{"formula": "LaNi3RuB4", "sg": "P-1", "xc": "DFT (PBE)", "net magnetization [μ_B/atom]": 0.0}
{"formula": "Rb2Mn3S4", "sg": "Ibam", "xc": "DFT (PBE)", "computed smallest direct band-gap energy Eg,dir [eV]": 1.32}
{"formula": "TlGeAsTe", "sg": "Pmn21", "xc": "r²SCAN+rVV10", "volume per atom [Å3/atom]": 29}
{"formula": "YCuIn", "sg": "P-62m", "case": "no spin", "xc": "DFT (r2SCAN)", "volume per atom [Å3/atom]": 21}
{"formula": "NaCuNiF6", "sg": "R3", "xc": "DFT (r2SCAN)", "E_form [eV atom⁻¹]": -2.2}
{"formula": "Li3U2Sb3", "sg": "P63/mcm", "xc": "DFT (PBE)", "density ρ [g cm⁻³]": 7.29, "energy relative to competing phases [meV per atom]": 57, "atomization energy per atom [eV atom⁻¹]": 3.56, "density of states at the Fermi level [per eV per atom]": 0.94}
{"formula": "demicheleite-(I) (BiSI)", "sg": "Pnma", "xc": "an optimally tuned hybrid with spin-orbit coupling", "computed band-gap energy [eV]": 1.8, "experiment": "band gap 1.59 eV"}
{"formula": "3R-AgAlO2", "xc": "hybrid DFT (HSE06)", "computed band-gap energy [eV]": 2.8, "experiment": "band gap 3.2 eV (3-layer polytype, powder, diffuse reflectance)"}
{"formula": "Nb3Os5Si4", "sg": "Pm", "xc": "DFT (PBE)", "volume per atom [Å3/atom]": 15}
{"formula": "PbLuAuSe3", "sg": "Cmcm", "xc": "rev-vdW-DF2", "density ρ [g cm⁻³]": 9.31, "energy relative to competing phases [meV per atom]": 69}
{"formula": "VO2", "sg": "C2/m", "xc": "DFT (PBE)", "volume per atom [Å3/atom]": 17, "experiment": "VO2 (P21/c): volume 9.79 Å³/atom (diffraction)"}
{"formula": "AuTeCl", "sg": "P-3", "xc": "hybrid DFT (HSE06)", "computed band-gap energy [eV]": 1.3}
{"formula": "Ca2AuO2Br", "sg": "R-3m", "xc": "hybrid DFT (HSE06)", "computed band-gap energy [eV]": 4.1}
{"formula": "LiMnNiSi", "sg": "F-43m", "case": "transition: Curie", "xc": "r²SCAN linear response", "mean-field Curie temperature from linear-response theory [K]": 1664, "linear-response Curie–Weiss temperature ΘCW [K]": 1664, "spin-wave bandwidth (linear response) [meV]": 266}
{"formula": "RbMnAs", "sg": "P4/nmm", "xc": "DFT (r2SCAN)", "spin polarisation of the current along its most favourable direction [%]": 0.0, "largest altermagnetic splitting between spin-up and spin-down bands [eV]": 0.00, "mean altermagnetic band splitting [eV]": 0.000}
{"formula": "Na2CuP", "sg": "Cmcm", "xc": "DFT (r2SCAN)", "net magnetization [μ_B/atom]": 0.0}